| Formula | Space group | Theory | Result | measured |
|---|---|---|---|---|
| NaCa3RuO6 | R-3c, no. 167 | Boltzmann equation in r²SCAN | share of the lattice thermal conductivity that is tunnelling between modes at 300 K by the Boltzmann equation in r2SCAN 11.00 %; mean width of the phonons, as a share of their frequency, at 300 K by the Boltzmann equation in r2SCAN 2.00 % | - |
| HgWO4 | P2/c, no. 13 | Boltzmann equation in r²SCAN | share of the lattice thermal conductivity that is tunnelling between modes at 300 K by the Boltzmann equation in r2SCAN 11.50 %; ratio of the lattice thermal conductivity in r2SCAN at 300 K in the best direction to that in the worst 3.03; lattice thermal conductivity in r2SCAN at 300 K in the worst direction 1.31 W/(m K); mean width of the phonons, as a share of their frequency, in r2SCAN at 300 K 3.1 %; mean lattice thermal conductivity at 300 K by the Boltzmann equation in r2SCAN 2.57 W/(m K) | - |
| Cu2CdGeTe3Se | Cm, no. 8 | Boltzmann equation in r²SCAN | share of the lattice thermal conductivity that is tunnelling between modes at 300 K by the Boltzmann equation in r2SCAN 2.31 %; ratio of the best direction's lattice thermal conductivity to the worst's at 300 K by the Boltzmann equation in r2SCAN 1.19; lattice thermal conductivity in its worst direction at 300 K by the Boltzmann equation in r2SCAN 3.72 W/(m K); mean width of the phonons, as a share of their frequency, at 300 K by the Boltzmann equation in r2SCAN 2.23 %; mean lattice thermal conductivity at 300 K by the Boltzmann equation in r2SCAN 4.12 W/(m K) | - |
| CuZn2GaTe4 | I-42m, no. 121 | Boltzmann equation in r²SCAN+rVV10 | share of the lattice thermal conductivity that is tunnelling between modes at 300 K by the Boltzmann equation in r2SCAN 1.06 %; ratio of the best direction's lattice thermal conductivity to the worst's at 300 K by the Boltzmann equation in r2SCAN 1.00; lattice thermal conductivity in its worst direction at 300 K by the Boltzmann equation in r2SCAN 13.12 W/(m K); mean width of the phonons, as a share of their frequency, at 300 K by the Boltzmann equation in r2SCAN 1.01 %; mean lattice thermal conductivity in r2SCAN with dispersion forces at 300 K 13.16 W/(m K) | - |
| SrZnO2 | Pnma, no. 62 | Boltzmann equation in r²SCAN | share of the lattice thermal conductivity that is tunnelling between modes at 300 K by the Boltzmann equation in r2SCAN 6.28 %; ratio of the best direction's lattice thermal conductivity to the worst's at 300 K by the Boltzmann equation in r2SCAN 1.67; lattice thermal conductivity in its worst direction at 300 K by the Boltzmann equation in r2SCAN 3.90 W/(m K); mean width of the phonons, as a share of their frequency, at 300 K by the Boltzmann equation in r2SCAN 2.69 %; mean lattice thermal conductivity at 300 K by the Boltzmann equation in r2SCAN 5.23 W/(m K); mean lattice thermal conductivity in r2SCAN at 300 K in grains of 20 nm 2.7 W/(m K) | - |
| ZnAlSbTe | R3m, no. 160 | Boltzmann equation in r²SCAN | share of the lattice thermal conductivity that is tunnelling between modes at 300 K by the Boltzmann equation in r2SCAN 0.26 %; ratio of the best direction's lattice thermal conductivity to the worst's at 300 K by the Boltzmann equation in r2SCAN 1.12; lattice thermal conductivity in its worst direction at 300 K by the Boltzmann equation in r2SCAN 14.38 W/(m K); mean width of the phonons, as a share of their frequency, at 300 K by the Boltzmann equation in r2SCAN 0.66 %; mean lattice thermal conductivity at 300 K by the Boltzmann equation in r2SCAN 15.53 W/(m K) | - |
| Mg4TeSe3 | R3m, no. 160 | Boltzmann equation in r²SCAN+rVV10 | share of the lattice thermal conductivity that is tunnelling between modes at 300 K by the Boltzmann equation in r2SCAN 1.05 %; ratio of the best direction's lattice thermal conductivity to the worst's at 300 K by the Boltzmann equation in r2SCAN 1.58; lattice thermal conductivity in its worst direction at 300 K by the Boltzmann equation in r2SCAN 8.29 W/(m K); mean width of the phonons, as a share of their frequency, at 300 K by the Boltzmann equation in r2SCAN 0.76 %; mean lattice thermal conductivity at 300 K by the Boltzmann equation in r2SCAN 11.49 W/(m K) | - |
| K2MnS2 | Ibam, no. 72 | Boltzmann equation in r²SCAN+rVV10 | share of the lattice thermal conductivity that is tunnelling between modes at 300 K by the Boltzmann equation in r2SCAN 9.69 %; mean width of the phonons, as a share of their frequency, at 300 K by the Boltzmann equation in r2SCAN 3.00 % | - |
| AlTaO4 | C2/m, no. 12 | Boltzmann equation in r²SCAN | share of the lattice thermal conductivity that is tunnelling between modes at 300 K by the Boltzmann equation in r2SCAN 1.72 %; ratio of the best direction's lattice thermal conductivity to the worst's at 300 K by the Boltzmann equation in r2SCAN 1.53; lattice thermal conductivity in r2SCAN at 300 K in the worst direction 15.0 W/(m K); mean width of the phonons, as a share of their frequency, at 300 K by the Boltzmann equation in r2SCAN 1.34 %; mean lattice thermal conductivity at 300 K by the Boltzmann equation in r2SCAN 17.84 W/(m K) | thermal conductivity = 3.9 W/(m K) (polycrystal, 94.5% dense, 298 K, laser flash with DSC heat capacity) |
| HgIn4As4Se | R3m, no. 160 | Boltzmann equation in r²SCAN+rVV10 | share of the lattice thermal conductivity that is tunnelling between modes at 300 K by the Boltzmann equation in r2SCAN 3.50 %; mean width of the phonons, as a share of their frequency, at 300 K by the Boltzmann equation in r2SCAN 2.69 % | - |
| Sr3(BO3)P | P6_3/mmc, no. 194 | Boltzmann equation in r²SCAN | share of the lattice thermal conductivity that is tunnelling between modes at 300 K by the Boltzmann equation in r2SCAN 5.88 %; ratio of the best direction's lattice thermal conductivity to the worst's at 300 K by the Boltzmann equation in r2SCAN 1.04; lattice thermal conductivity in r2SCAN at 300 K in the worst direction 2.93 W/(m K); mean width of the phonons, as a share of their frequency, at 300 K by the Boltzmann equation in r2SCAN 2.29 %; mean lattice thermal conductivity at 300 K by the Boltzmann equation in r2SCAN 3.01 W/(m K) | - |
| MgBe2Te3 | Cc, no. 9 | Boltzmann equation in r²SCAN+rVV10 | share of the lattice thermal conductivity that is tunnelling between modes at 300 K by the Boltzmann equation in r2SCAN 1.00 %; ratio of the best direction's lattice thermal conductivity to the worst's at 300 K by the Boltzmann equation in r2SCAN 1.09; lattice thermal conductivity in its worst direction at 300 K by the Boltzmann equation in r2SCAN 14.66 W/(m K); mean width of the phonons, as a share of their frequency, at 300 K by the Boltzmann equation in r2SCAN 0.50 %; mean lattice thermal conductivity in r2SCAN with dispersion forces at 300 K 15.46 W/(m K) | - |
| Mg4ZnO5 | C2/m | Boltzmann equation in r²SCAN | share of the lattice thermal conductivity that is tunnelling between modes at 300 K by the Boltzmann equation in r2SCAN 4.58 %; ratio of the best direction's lattice thermal conductivity to the worst's at 300 K by the Boltzmann equation in r2SCAN 1.86; lattice thermal conductivity in its worst direction at 300 K by the Boltzmann equation in r2SCAN 11.38 W/(m K); mean width of the phonons, as a share of their frequency, in r2SCAN at 300 K 1.4 %; mean lattice thermal conductivity in r2SCAN at 300 K 16.25 W/(m K) | - |
| BaCaSn | Pnma, no. 62 | Boltzmann equation in r²SCAN | share of the lattice thermal conductivity that is tunnelling between modes at 300 K by the Boltzmann equation in r2SCAN 4.59 %; ratio of the best direction's lattice thermal conductivity to the worst's at 300 K by the Boltzmann equation in r2SCAN 1.19; lattice thermal conductivity in its worst direction at 300 K by the Boltzmann equation in r2SCAN 1.50 W/(m K); mean width of the phonons, as a share of their frequency, at 300 K by the Boltzmann equation in r2SCAN 1.39 %; mean lattice thermal conductivity at 300 K by the Boltzmann equation in r2SCAN 1.60 W/(m K) | - |
| KVO2(SeO4)·H2O | P2_1/c, no. 14 | Boltzmann equation in r²SCAN | share of the lattice thermal conductivity that is tunnelling between modes at 300 K by the Boltzmann equation in r2SCAN 34.00 %; ratio of the lattice thermal conductivity in r2SCAN at 300 K in the best direction to that in the worst 1.46; lattice thermal conductivity in r2SCAN at 300 K in the worst direction 1.21 W/(m K); mean width of the phonons, as a share of their frequency, in r2SCAN at 300 K 6.4 %; mean lattice thermal conductivity at 300 K by the Boltzmann equation in r2SCAN 1.49 W/(m K) | - |
| LaCuSe2 | P2_1/c, no. 14 | Boltzmann equation in r²SCAN | share of the lattice thermal conductivity that is tunnelling between modes at 300 K by the Boltzmann equation in r2SCAN 17.42 %; ratio of the best direction's lattice thermal conductivity to the worst's at 300 K by the Boltzmann equation in r2SCAN 1.21; lattice thermal conductivity in its worst direction at 300 K by the Boltzmann equation in r2SCAN 1.16 W/(m K); mean width of the phonons, as a share of their frequency, at 300 K by the Boltzmann equation in r2SCAN 5.73 %; mean lattice thermal conductivity at 300 K by the Boltzmann equation in r2SCAN 1.26 W/(m K); mean lattice thermal conductivity in r2SCAN at 300 K in grains of 20 nm 0.705 W/(m K) | - |
| AgCuHgSiTe4 | I-4, no. 82 | Boltzmann equation in r²SCAN | share of the lattice thermal conductivity that is tunnelling between modes at 300 K by the Boltzmann equation in r2SCAN 8.08 %; ratio of the best direction's lattice thermal conductivity to the worst's at 300 K by the Boltzmann equation in r2SCAN 1.02; lattice thermal conductivity in its worst direction at 300 K by the Boltzmann equation in r2SCAN 0.98 W/(m K); mean width of the phonons, as a share of their frequency, at 300 K by the Boltzmann equation in r2SCAN 4.70 %; mean lattice thermal conductivity at 300 K by the Boltzmann equation in r2SCAN 0.99 W/(m K) | - |
| BaW2O6 | C2/m, no. 12 | Boltzmann equation in r²SCAN | share of the lattice thermal conductivity that is tunnelling between modes at 300 K by the Boltzmann equation in r2SCAN 3.00 %; ratio of the best direction's lattice thermal conductivity to the worst's at 300 K by the Boltzmann equation in r2SCAN 2.36; lattice thermal conductivity in its worst direction at 300 K by the Boltzmann equation in r2SCAN 2.81 W/(m K); mean width of the phonons, as a share of their frequency, at 300 K by the Boltzmann equation in r2SCAN 1.80 %; mean lattice thermal conductivity in r2SCAN at 300 K 5.11 W/(m K) | - |
| Mg2SnSiP4 | I-4, no. 82 | Boltzmann equation in r²SCAN | share of the lattice thermal conductivity that is tunnelling between modes at 300 K by the Boltzmann equation in r2SCAN 0.51 %; ratio of the best direction's lattice thermal conductivity to the worst's at 300 K by the Boltzmann equation in r2SCAN 1.03; lattice thermal conductivity in its worst direction at 300 K by the Boltzmann equation in r2SCAN 16.59 W/(m K); mean width of the phonons, as a share of their frequency, at 300 K by the Boltzmann equation in r2SCAN 0.60 %; mean lattice thermal conductivity in r2SCAN at 300 K 16.9 W/(m K) | - |
| chalcopyrite ZnSiP2 | I-42d, no. 122 | Boltzmann equation in r²SCAN | share of the lattice thermal conductivity that is tunnelling between modes at 300 K by the Boltzmann equation in r2SCAN 0.58 %; ratio of the best direction's lattice thermal conductivity to the worst's at 300 K by the Boltzmann equation in r2SCAN 1.01; lattice thermal conductivity in its worst direction at 300 K by the Boltzmann equation in r2SCAN 27.64 W/(m K); mean width of the phonons, as a share of their frequency, at 300 K by the Boltzmann equation in r2SCAN 0.62 %; mean lattice thermal conductivity in r2SCAN at 300 K 27.8 W/(m K) | - |
| Y2GeO5 | C2/c, no. 15 | Boltzmann equation in r²SCAN | share of the lattice thermal conductivity that is tunnelling between modes at 300 K by the Boltzmann equation in r2SCAN 16.62 %; ratio of the best direction's lattice thermal conductivity to the worst's at 300 K by the Boltzmann equation in r2SCAN 1.12; lattice thermal conductivity in its worst direction at 300 K by the Boltzmann equation in r2SCAN 3.02 W/(m K); mean width of the phonons, as a share of their frequency, at 300 K by the Boltzmann equation in r2SCAN 2.17 %; mean lattice thermal conductivity in r2SCAN at 300 K 3.23 W/(m K) | - |
| La2Be2O5 | C2/c, no. 15 | Boltzmann equation in r²SCAN | share of the lattice thermal conductivity that is tunnelling between modes at 300 K by the Boltzmann equation in r2SCAN 21.85 %; ratio of the lattice thermal conductivity in r2SCAN at 300 K in the best direction to that in the worst 1.16; lattice thermal conductivity in r2SCAN at 300 K in the worst direction 2.47 W/(m K); mean width of the phonons, as a share of their frequency, in r2SCAN at 300 K 3.2 %; mean lattice thermal conductivity at 300 K by the Boltzmann equation in r2SCAN 2.71 W/(m K) | thermal conductivity = 5 W/(m K) (laser rod material) |
| benitoite (BaTiSi3O9) | - | Boltzmann equation in r²SCAN | share of the lattice thermal conductivity that is tunnelling between modes at 300 K by the Boltzmann equation in r2SCAN 17.00 %; ratio of the best direction's lattice thermal conductivity to the worst's at 300 K by the Boltzmann equation in r2SCAN 1.77; lattice thermal conductivity in its worst direction at 300 K by the Boltzmann equation in r2SCAN 2.50 W/(m K); mean width of the phonons, as a share of their frequency, in r2SCAN at 300 K 2.0 %; mean lattice thermal conductivity at 300 K by the Boltzmann equation in r2SCAN 3.14 W/(m K) | - |
| HgZnSeS | R3m, no. 160 | Boltzmann equation in r²SCAN | share of the lattice thermal conductivity that is tunnelling between modes at 300 K by the Boltzmann equation in r2SCAN 3.91 %; ratio of the best direction's lattice thermal conductivity to the worst's at 300 K by the Boltzmann equation in r2SCAN 2.00; lattice thermal conductivity in its worst direction at 300 K by the Boltzmann equation in r2SCAN 1.21 W/(m K); mean width of the phonons, as a share of their frequency, at 300 K by the Boltzmann equation in r2SCAN 4.81 %; mean lattice thermal conductivity at 300 K by the Boltzmann equation in r2SCAN 2.02 W/(m K) | - |